Formula & Symmetry & Case & experimental value & Method & Remark & Result \\
\hline
RhNi5Al6 & P4/mmm & Si substituting for Al (site 1 of 3), 16.7% Si & - & r2SCAN & - & density of states within about 0.4 eV of the Fermi level 0.335 states/eV per atom \\
GaAlO3 & R-3 & (11-20) surface, 4.9 Å film & - & PBE0@PBE & - & ionization potential 8.50 eV \\
(0001) corundum-type Ga$_{2}$O$_{3}$ surface & - & thickness t = 9.0 Å & - & LDA & - & ionization potential 7.05 eV \\
CaF2 & Fm-3m & - & band gap = 12.6 eV & LDA & - & calculated widest gap near the Fermi level 7.330 eV; calculated gap between filled and empty levels 7.330 eV \\
(10$\bar{1}$0) wurtzite AlP surface & - & thickness t = 10.0 Å & - & r2SCAN & - & electron affinity 3.75 eV \\
GaAl$_{3}$Cd$_{2}$S$_{8}$ & C2, no. 5 & - & - & r2SCAN & - & density 3.301 g/cm³; mean distance to the nearest neighbour 2.299 Å; lattice constant a 7.917 Å; lattice constant b 10.15 Å; lattice constant c 7.916 Å; β of the conventional cell 90.00 ° \\
(10$\bar{1}$0) NiZnTe$_{2}$ surface & P$\bar{3}$m1, no. 164 & thickness t = 7.3 Å & - & r2SCAN & doubtful: it includes the strain energy of another functional's geometry & surface energy 0.18 J/m² \\
(001) B20 RuSi surface & - & thickness t = 16.6 Å & - & PBE & - & mean distance to the nearest neighbour 2.399 Å; distance between the film's outermost nuclei 14.89 Å; shortest distance between two atoms 2.380 Å \\
SnWTe$_{3}$Se & C2/m, no. 12 & - & - & r2SCAN & - & volume 31.6 Å³ per atom \\
RbK3Hg2O4 & Amm2 & - & - & PBEsol & - & volume 21.9 Å³ per atom \\
TaP & P$\bar{6}$m2, no. 187 & Ta-site Hf, 1-in-18 doping, with -1.2% equibiaxial strain parallel to (0001) & - & PBE & - & lattice constant a 3.281 Å; lattice constant c 3.379 Å; mean distance from the doped site to its 6 nearest neighbours 2.570 Å; change in volume per atom 0.361 % \\
Ga$_{2}$SSe & - & two-dimensional (2D) nanosheet & - & PBEsol+D3 & doubtful & electron affinity 4.21 eV \\
Sn$_{2}$Pb$_{5}$S$_{4}$Se$_{3}$ & C2, no. 5 & S-site As (site 1 of 4), 1 of 8 replaced & - & PBE & doubtful: it includes the strain energy of another functional's geometry & substitution energy 1.16 eV \\
Ti$_{2}$SiGe & Cmmm, no. 65 & - & - & PBEsol & - & calculated band gap 0.00 eV \\
D019 Ni$_{3}$Zr & - & - & - & r2SCAN+SOC & - & density of states within about 0.4 eV of the Fermi level 0.337 states/eV per atom \\
ZrHf$_{3}$SSe$_{7}$ & Cm, no. 8 & two-dimensional (2D) nanosheet, 1L & - & HSE06@PBE & - & calculated band gap 1.32 eV \\
CO$_{2}$ & P3$_{2}$21, no. 154 & - & - & HSE06@PBE & - & calculated band gap 8.56 eV \\
MnLiO$_{2}$ & P2/c, no. 13 & - & MnLiO2 (Pmmn): ordered moment = 3.69 μB (for Mn, at 11 K, by neutron diffraction, on a powder) & revPBE & - & largest spin moment on one atom 3.350 μB \\
(110) zinc-blende SiGe surface & - & H-passivated thin film, t = 6.0 Å & - & WC & - & ionization potential 4.73 eV \\
Au & Im-3m & (111) surface, 7.5 Å film & Au (Fm-3m): mean surface energy = 1.41 J/m² (at melting point, in vacuum, zero creep) & EAM (force field) & - & surface energy 0.99 J/m² \\
NiPdGeSi & - & (100)-oriented slab, around 8 Å in thickness, indices relative to the ordered structure's axes & - & PBE & - & lattice constant a 5.708 Å; lattice constant b 6.028 Å; mean distance to the nearest neighbour 2.352 Å; height between the outermost atoms 6.829 Å \\
In3Al2BN6 & P31m & - & - & PET-OMAD-S (machine-learned potential) & doubtful: the cell and its end members may not have kept one structure & energy of mixing from InAlN2 and InBN2 in the P3m1 structure -10.84 meV/atom \\
(001) TiSe surface & Pnma, no. 62 & thickness t = 9.3 Å & - & PET-OMat-S (machine-learned potential) & - & surface energy 0.82 J/m² \\
GaAlNP & P3m1 & Pb substituting for Ga, 1 in 9 & - & PBEsol & - & substitution energy 3.52 eV \\
Pb3CSe & P3m1 & - & - & rev-vdW-DF2 & - & density of states within about 0.2 eV of the Fermi level 0.392 states/eV per atom \\
Bi$_{2}$Te$_{3}$ & R$\bar{3}$m, no. 166 & - & volume = 33.87 Å³/atom (diffraction) & LDA & - & volume 32.6 Å³ per atom \\
GaAs & - & - & band gap = 1.42 eV (zincblende, 298 K) & TPSS & - & calculated band gap 0.30 eV \\
NbTaLi$_{2}$O$_{6}$ & R3, no. 146 & neutral interstitial Li, 40-atom supercell, referenced to the pure elements & - & LDA & - & formation energy -0.88 eV \\
(001) Pd$_{2}$Pt surface & I4/mmm, no. 139 & thickness t = 5.9 Å & - & PBEsol & - & density of states within about 0.2 eV of the Fermi level 2.267 states/eV per atom \\
hcp Ir & P63/mmc & (0001) surface, 15.6 Å film & - & PBE & - & mean distance to the nearest neighbour 2.706 Å; distance between the film's outermost nuclei 13.21 Å; shortest distance between two atoms 2.695 Å \\
SnSiO4 & P21 & N substituting for O (site 7 of 8), 1 in 16 & - & WC & - & calculated widest gap near the Fermi level 1.765 eV; calculated gap between filled and empty levels 0.895 eV \\
(10$\bar{1}$0) CuAuGe$_{2}$ surface & P$\bar{3}$m1, no. 164 & thickness t = 6.9 Å & - & PBE & - & mean distance to the nearest neighbour 2.496 Å; distance between the film's outermost nuclei 5.007 Å; shortest distance between two atoms 2.420 Å \\